DFT results

Co₂NiSi₆ [I4/mmm, No. 139], biaxial ε∥ = -2%, (001) plane; PBEsol; volume: 12.4 Å³ per atom
TiV₂WN₄ [Pmm2, No. 25], biaxial ε∥ = -1.6%, (001) plane; PBE; volume: 9.1 Å³ per atom
w-BN [P63mc], +1.5% biaxial strain in the (0001) plane; GFN1-xTB (tight binding); volume: 6.1 Å³ per atom [measured: unstrained BN (F-43m): volume 5.91 Å³/atom (diffraction)]
wurtzite BeTe [P6₃mc, No. 186]; WC; volume: 22.2 Å³ per atom
CuAu-ordered AlGaN2 [P-4m2]; SevenNet-l3i5 (machine-learned potential); volume: 11.2 Å³ per atom
Mn₂SeTe [P2/m, No. 10], under uniaxial strain of -1.5% in the [001] direction; PBE; volume: 21.7 Å³ per atom
Ga₃Al₃N₄As₂ [Cm, No. 8]; PBE; volume: 14.6 Å³ per atom
TiSi₂O₆ [C222, No. 21]; MACE-MPA-0 (machine-learned potential); volume: 15.9 Å³ per atom
Ru2Co2NiSi10 [Cm]; MACE-MPA-0 (machine-learned potential); volume: 13.8 Å³ per atom
Ba₂OS [P3m1, No. 156]; MACE-MPA-0 (machine-learned potential); volume: 34.8 Å³ per atom
LaBiAl₂O₆ [P4₂/mcm, No. 132]; PBEsol; volume: 10.7 Å³ per atom
InAuO [P4/mmm]; PBEsol; volume: 17.1 Å³ per atom
hexagonal LaH₃O₃; PET-OMat-S (machine-learned potential); volume: 10.4 Å³ per atom
orthorhombic GeS [Pnma, No. 62]; optB88-vdW; volume: 22.1 Å³ per atom [measured: volume 20.48 Å³/atom (diffraction)]
Ta₃FeS₆ [P6₃22, No. 182], under uniaxial strain of -0.5% in the [0001] direction; PET-OMat-S (machine-learned potential); volume: 16.6 Å³ per atom
W₄Mo [C2/m, No. 12], biaxial ε∥ = +0.8%, (100) plane; PBEsol; volume: 15.8 Å³ per atom
15R-SiC [R3m, No. 160], biaxial ε∥ = +0.5%, (0001) plane; GFN1-xTB (tight binding); volume: 11.4 Å³ per atom [measured: unstrained SiC (P3m1): volume 10.34 Å³/atom (diffraction)]
Sr₂SnRuO₆ [I4/m, No. 87]; vdW-DF; volume: 13.8 Å³ per atom
Ni [Fm3̄m, No. 225]; AM05; volume: 10.3 Å³ per atom [measured: volume 10.94 Å³/atom (diffraction)]
Mn2STe [P3m1]; MACE-MPA-0 (machine-learned potential); volume: 20.1 Å³ per atom
VTaSe₄ [Cmmm, No. 65]; CHGNet 0.3.0 (machine-learned potential); volume: 22.9 Å³ per atom
GeSi₅C₅Sn [Pm, No. 6], biaxial ε∥ = -2%, (001) plane; PBEsol; volume: 12.1 Å³ per atom
rhombohedral BiAlO₃; PBE; volume: 11.5 Å³ per atom
WNi2 [I4/mmm]; PBE; volume: 12.5 Å³ per atom
Cs₂TiPAs [Immm, No. 71]; PBE; volume: 51.0 Å³ per atom
Na₂Be₃S₄ [P6̄m2, No. 187], biaxial ε∥ = +1.2%, (0001) plane; PBE; volume: 20.6 Å³ per atom
cubic BAs [F-43m]; PBE; volume: 14.0 Å³ per atom [measured: volume 13.63 Å³/atom (diffraction)]
Pt₂GeSi [P2₁/m, No. 11]; PET-OMat-S (machine-learned potential); volume: 16.1 Å³ per atom
GeSi₃O₈ [C2, No. 5], under uniaxial strain of -2.4% in the [010] direction; rigid-ion Morse (force field); volume: 14.1 Å³ per atom
BaSc₂TiO₆ [R32, No. 155]; PBE+U+D3(BJ)-ATM; volume: 13.2 Å³ per atom
SnMoO₅ [Amm2, No. 38], at 10 gigapascals; PBEsol; volume: 13.2 Å³ per atom
cassiterite (SnO₂); PET-OMAD-S+D3(BJ) (machine-learned potential); volume: 12.0 Å³ per atom [measured: volume 11.91 Å³/atom (diffraction)]